Q: What does PBE give for WMnB [P-62m]?
A: The volume is 11 Å³ per atom.

Q: What does r2SCAN give for monoclinic HgCu2S2 [No. 5]?
A: The volume is 20 Å³ per atom.

Q: What does r2SCAN+U give for ZnFe5O8 [Pmma]?
A: The volume is 11 Å³ per atom.

Q: What does r2SCAN give for hexagonal AgSrSb [No. 194]?
A: The volume is 29 Å³ per atom.
When it is measured, the volume is 27.93 Å³/atom (diffraction).

Task: estimate the HSE06 result for SrCaCu2P2 [Pnnm].
Answer: volume 20 Å³ per atom

Q: What does r2SCANh give for hexagonal Pa2BaO6 [No. 193]?
A: The volume is 19 Å³ per atom.

Task: estimate the r2SCAN result for trigonal WNaAsO6 [No. 149].
Answer: volume 12 Å³ per atom

Task: estimate the PBE result for trigonal FeF2 (iron(II) fluoride) [No. 157].
Answer: volume 15 Å³ per atom
Experiment gives FeF2 (P42/mnm) a volume of 12.16 Å³/atom (diffraction).

Q: What does r2SCAN give for cubic NaHS (sodium hydrogen sulfide) [No. 198]?
A: The volume is 22 Å³ per atom.

Task: estimate the r2SCAN+rVV10 result for monoclinic ClF (chlorine monofluoride) [No. 14].
Answer: volume 18 Å³ per atom

Q: What does r2SCAN give for Rb2TlVO4 [Imm2]?
A: The volume is 20 Å³ per atom.

Q: What does r2SCAN give for tetragonal V4TiSiSb2 [No. 140]?
A: The volume is 16 Å³ per atom.

Q: What does r2SCAN+rVV10 give for tetragonal SrAgTeF [No. 129]?
A: The volume is 22 Å³ per atom.

Q: What does r2SCAN give for tetragonal AuLi2F5 [No. 140]?
A: The volume is 15 Å³ per atom.

Q: What does r2SCAN+rVV10 give for rhombohedral Na3GaF6 (sodium hexafluorogallate) [No. 148]?
A: The volume is 12 Å³ per atom.

Task: estimate the PBE result for tetragonal Mn2LiF6 [No. 136].
Answer: volume 12 Å³ per atom

Task: estimate the r2SCAN+rVV10 result for Al3Cl [P3m1].
Answer: volume 20 Å³ per atom

Task: estimate the PBE result for tetragonal Ga4Au4UCa [No. 99].
Answer: volume 21 Å³ per atom

Task: estimate the r2SCAN+rVV10 result for LaOSe [Cmce].
Answer: volume 21 Å³ per atom

Q: What does r2SCAN give for In3PH2Te3 [P1]?
A: The volume is 31 Å³ per atom.

Q: What does PBE+U give for tetragonal NiCsO2 [No. 122]?
A: The volume is 18 Å³ per atom.

Task: estimate the PBE result for YIr4B4 [P42/n].
Answer: volume 13 Å³ per atom

Q: What does PBE give for LiHSe [Ama2]?
A: The volume is 19 Å³ per atom.

Task: estimate the r2SCAN+rVV10 result for cubic MgCl2 (magnesium chloride) [No. 205].
Answer: volume 20 Å³ per atom
When MgCl2 (P-3m1) is measured, the volume is 22.68 Å³/atom (diffraction).